{"compound": "SrYCuSeTe2", "space_group": "Cmcm", "system": "I substituting for Te, 1 in 12", "method": "r²SCAN", "calculated widest band gap in the vicinity of the Fermi level [eV]": 0.954, "calculated occupied-unoccupied gap [eV]": 0.000}
{"compound": "CaSnO3", "space_group": "R-3", "method": "PBE0", "calculated widest band gap in the vicinity of the Fermi level [eV]": 5.521, "calculated occupied-unoccupied gap [eV]": 5.521, "measured": "band gap 4.4 eV (powder, optical absorption)"}
{"compound": "Al4P3As", "space_group": "Pmm2", "system": "neutral vacant Al site (next to 4 P), supercell of 32 atoms", "method": "DD-r2SCANH", "remark": "doubtful", "calculated widest band gap in the vicinity of the Fermi level [eV]": 0.945}
{"compound": "LiTl4F5", "space_group": "I4/m", "system": "Cl substituting for F (2-fold site), 1 in 15", "method": "PBEsol", "calculated widest band gap in the vicinity of the Fermi level [eV]": 2.224, "calculated occupied-unoccupied gap [eV]": 2.224}
{"compound": "Ca2LaNbO6", "space_group": "Pc", "system": "P substituting for O (site 6 of 6), 1 in 24", "method": "HSE06", "calculated widest band gap in the vicinity of the Fermi level [eV]": 1.708, "calculated occupied-unoccupied gap [eV]": 1.708, "total spin moment ms of the cell [Bohr magnetons]": 1, "largest local magnetic moment (spin contribution) [Bohr magnetons]": 0.461}
{"compound": "KCaAs", "space_group": "P4/nmm", "system": "neutral vacant K site, supercell of 24 atoms", "method": "LDA", "calculated widest band gap in the vicinity of the Fermi level [eV]": 1.194, "calculated occupied-unoccupied gap [eV]": 0.000}
{"compound": "3R beta-CuCNS", "system": "vanadium-for-Cu substitution, 25% V-doped", "method": "HSE12s", "remark": "doubtful: the run may have ended in a false, metastable or unconverged electronic or spin state", "calculated widest band gap in the vicinity of the Fermi level [eV]": 0.815, "calculated occupied-unoccupied gap [eV]": 0.815, "measured": "CuCNS (β, R3m): optical gap 3.6 eV (p-type, absorption edge at 345 nm, diffuse reflectance)"}
{"compound": "Cd7ZnSe8", "space_group": "Cm", "system": "Br-for-Se substitution (site 1 of 8), 1 out of 16", "method": "HSE06", "calculated widest band gap in the vicinity of the Fermi level [eV]": 1.373, "calculated occupied-unoccupied gap [eV]": 0.000}
{"compound": "Na2SrSnI6", "space_group": "R3", "system": "neutral vacant Sr site, supercell of 40 atoms", "method": "r²SCAN", "calculated widest band gap in the vicinity of the Fermi level [eV]": 2.762, "calculated occupied-unoccupied gap [eV]": 0.000}
{"compound": "Sr2AlBiO6", "space_group": "I4/m", "method": "HSE06", "calculated widest band gap in the vicinity of the Fermi level [eV]": 2.565, "calculated occupied-unoccupied gap [eV]": 2.311}
{"compound": "NaAlP2S6", "space_group": "Fdd2", "method": "HSE06", "calculated widest band gap in the vicinity of the Fermi level [eV]": 3.707, "calculated occupied-unoccupied gap [eV]": 3.707}
{"compound": "BaH5O3Br", "space_group": "P4/nmm", "method": "HSE06+D3(BJ)", "calculated widest band gap in the vicinity of the Fermi level [eV]": 6.365, "calculated occupied-unoccupied gap [eV]": 6.365}
{"compound": "MgSnO2", "space_group": "Aem2", "method": "rVV10", "calculated widest band gap in the vicinity of the Fermi level [eV]": 1.520, "calculated occupied-unoccupied gap [eV]": 1.520}
{"compound": "alpha-AgAlO2", "system": "W-for-Al substitution, 1 out of 7", "method": "HSE06", "calculated widest band gap in the vicinity of the Fermi level [eV]": 1.607, "calculated occupied-unoccupied gap [eV]": 0.000, "measured": "undoped AgAlO2 (R-3m): optical gap 3.6 eV (powder, diffuse reflectance)"}
{"compound": "Cd3Zn2S5", "space_group": "C2", "method": "HSE06", "calculated widest band gap in the vicinity of the Fermi level [eV]": 2.516, "calculated occupied-unoccupied gap [eV]": 2.516}
{"compound": "Mg2IrInO6", "space_group": "R3", "system": "Ni-for-Ir substitution, 1 out of 4", "method": "LC-ωPBE", "remark": "not the ground state; doubtful", "calculated widest band gap in the vicinity of the Fermi level [eV]": 2.553}